Calculated properties

formula & space group & system & method & remark & result & expt. \\
\hline
monoclinic Cu$_{2}$GeS$_{3}$ & No. 9 & - & PBEsol+D3(BJ) & doubtful: the gap is so narrow that the bands may be crossed or inverted & calculated band gap E$_{g}$ 0.1 eV & band gap 1.65 eV (powder, 295 K, quantum-efficiency edge) \\
Pb$_{3}$SnSe$_{2}$Te$_{2}$ & No. 8 & - & DFT-HSE06 & - & calculated band gap E$_{g}$ 0.9 eV & - \\
CdPbAsP & P-4 & 2 + 2 superlattice & DFT-r2SCAN & - & volume 28 A^3/atom & - \\
La$_{2}$CoNiCu$_{2}$Si$_{4}$ & No. 11 & superlattice with 2/2 periodicity & DFT-r2SCAN & - & formation enthalpy -0.7 eV atom⁻¹ & - \\
YLuGe$_{2}$ & No. 57 & superlattice with 2/2 periodicity & r2SCAN+SOC & - & volume 22 A^3/atom & - \\
LiCuSiS$_{3}$ & No. 1 & superlattice with 2/2 periodicity & DFT-HSE06 & - & calculated band gap E$_{g}$ 2.9 eV & - \\
Co$_{3}$Ni$_{3}$Cu$_{2}$ & No. 25 & superlattice with 1/1 periodicity & DFT-r2SCAN & doubtful: it includes the strain energy of another functional's geometry & formation enthalpy 0.1 eV atom⁻¹ & - \\
CoIrPt$_{2}$Cu$_{2}$ & No. 12 & superlattice with 1/1 periodicity & DFT-r2SCAN & doubtful: it includes the strain energy of another functional's geometry & formation enthalpy 0.0 eV atom⁻¹ & - \\
NiSnBiSb & No. 6 & superlattice with 1/1 periodicity & TASK & - & DOS near E$_{F}$ (about ±0.4 eV) 0.536 states/eV per atom & - \\
RuWO$_{4}$ & No. 65 & superlattice with 1/1 periodicity & SCAN & - & volume 11 A^3/atom & - \\
Pt$_{4}$CoNi & No. 129 & - & PBEsol+DMFT & - & largest lasting magnetic moment of any d shell in the paramagnetic regime 1.334 Bohr magnetons; maximum instantaneous local moment of a d shell 1.803 Bohr magnetons; ratio of the quasiparticle effective mass to the band mass 2.097 & - \\
VFe2Si & F-43m & - & PBEsol+DMFT & - & largest lasting magnetic moment of any d shell in the paramagnetic regime 1.980 Bohr magnetons; maximum instantaneous local moment of a d shell 2.355 Bohr magnetons & - \\
Pd$_{3}$Cu$_{2}$Sb & No. 65 & - & PET-MAD-S 1.6 (machine-learned potential) & - & volume 15 A^3/atom & - \\
SnAt$_{2}$ & - & two-dimensional (2D) nanosheet, parallel bilayer, At-on-Sn stacking & DFT (LDA) & - & VBM depth below vacuum 5.5 eV & - \\
TiNbBi & No. 129 & - & MS-PBEl & doubtful: the average over energy may be far from the value at the Fermi level itself, and can even change the other way & DOS near E$_{F}$ (about ±0.4 eV) 0.671 states/eV per atom & - \\
ordered Hf$_{0.5}$Zr$_{0.5}$B$_{2}$ & No. 191 & superlattice with 1/1 periodicity & RPA@r2SCAN & - & formation enthalpy -1.0 eV atom⁻¹ & - \\
TiCo2P2 & P-3m1 & - & DFT-HSE06 & doubtful: the average over energy may be far from the value at the Fermi level itself, and can even change the other way & DOS near E$_{F}$ (about ±0.4 eV) 0.401 states/eV per atom & - \\
AgC$_{2}$N$_{3}$ & No. 63 & - & r2SCAN+D3(BJ) & doubtful: two programs disagree under rev-vdW-DF2 & volume 13 A^3/atom & AgC2N3 (Pnma): volume 14.53 Å³/atom (diffraction) \\
SrMgNiPdSi$_{2}$ & No. 10 & superlattice with 1/1 periodicity & DFT-r2SCAN & - & calculated density 4.999 g/cm^3; mean nearest-neighbour distance 2.577 angstrom; lattice parameter a 7.265 angstrom; b 4.186 angstrom; cell length c 7.278 angstrom; cell angle beta (conventional cell) 90.21 ° & - \\
Na$_{2}$SrSeS & No. 164 & superlattice with 2/2 periodicity & WC & - & directionally averaged hole effective mass (harmonic mean) 0.702 m_0 & - \\
ordered CuCNSe$_{0.5}$S$_{0.5}$ & No. 7 & superlattice with 2/2 periodicity & PET-OMAD-S (machine-learned potential) & - & K$_{0}$ 49 GPa & - \\
delafossite CuAlO2 & R-3m & - & HSE06+BSE & - & median photon energy hν for optical transitions 4.876 eV & - \\
Pt$_{10}$SnPb & No. 51 & superlattice with 2/2 periodicity & PET-OMat-S (machine-learned potential) & - & G$_{Hill}$ 27.02 GPa; Young's modulus (Voigt–Reuss–Hill average) 77.49 GPa; VRH Poisson's ratio 0.434; aggregate compressional wave velocity V$_{P}$ 3.492 km/s; S-wave velocity of the polycrystalline material 1.194 km/s; Debye temperature Θ$_{D}$ from the average sound velocity 158.4 K & - \\
Ca2Mg4Se3S3 & P2/c & 2 + 2 superlattice & DFT-r2SCAN & doubtful & effective mass of electrons 0.47 m_0 & - \\
AgPN$_{2}$ & No. 122 & - & DFT-PBEsol & doubtful: two programs disagree under PBEsol & formation enthalpy -0.2 eV atom⁻¹ & - \\
ordered AgBr$_{0.5}$I$_{0.5}$ & - & two-dimensional (2D) nanosheet & DFT (LDA) & doubtful: it includes the strain energy of another functional's geometry & formation enthalpy -0.4 eV atom⁻¹ & - \\
NbMoRu$_{2}$Co$_{2}$ & No. 164 & superlattice with 2/2 periodicity & DFT-r2SCAN & - & spectral reflectance at 589 nm 65.58 %; index of refraction at 589 nm 5.176; k (589 nm) 4.691; index of refraction at 193 nm 1.017; k (193 nm) 2.858 & - \\
Ti$_{2}$Zn$_{3}$Rh$_{3}$ & No. 166 & superlattice with 2/2 periodicity & OFR2 & doubtful: it includes the strain energy of another functional's geometry & formation enthalpy -0.5 eV atom⁻¹ & - \\
HgZn$_{2}$SeTe$_{2}$ & No. 21 & - & r2SCAN+SOC & - & DOS near E$_{F}$ (about ±0.4 eV) 0.038 states/eV per atom & - \\
Ti$_{3}$NbCu$_{2}$ & No. 123 & - & DFT-HSE06 & - & calculated band gap E$_{g}$ 0.0 eV & - \\
ordered RuSi$_{0.5}$Ge$_{0.5}$ & No. 225 & superlattice with 1/1 periodicity & DFT (LDA) & - & volume 13 A^3/atom & - \\
Cu$_{3}$Sn & No. 194 & - & DFT (LDA) & - & spectral reflectance at 589 nm 68.29 %; index of refraction at 589 nm 2.514; k (589 nm) 4.400; index of refraction at 193 nm 1.161; k (193 nm) 2.125 & - \\